Calculations on NaTbO2 in R-3m with DFT-PBEsol yield an average volume per atom of 13.9 A^3/atom. With GAM, we obtain for HgHF in P4/nmm an average volume per atom of 13.8 A^3/atom. With PET-OMAD-S (machine-learned potential), we obtain for cadmium metagermanate in R-3c (at 20 GPa) an average volume per atom of 9.5 A^3/atom. Experimentally, CdGeO3 (C2/c) at ambient pressure has a volume of 12.98 Å³/atom (diffraction). With DFT-HSE06, we obtain for Ag2ZnSiSSe3 in Cm (Cm order with 67% unlike pairs) an average volume per atom of 23.5 A^3/atom. With r²SCAN+D3(BJ), we obtain for CI3F in Pnma an average volume per atom of 32.0 A^3/atom. Calculations on SrPdCl6 in R-3m with DFT-PBEsol yield an average volume per atom of 26.7 A^3/atom. With DFT-PBEsol, we obtain for Ru2Co3Ni2 in R3m (remark: not the ground state) an average volume per atom of 11.4 A^3/atom. Calculations on SnHg4SeTe4 in Imm2 with DFT-PBEsol yield an average volume per atom of 35.1 A^3/atom.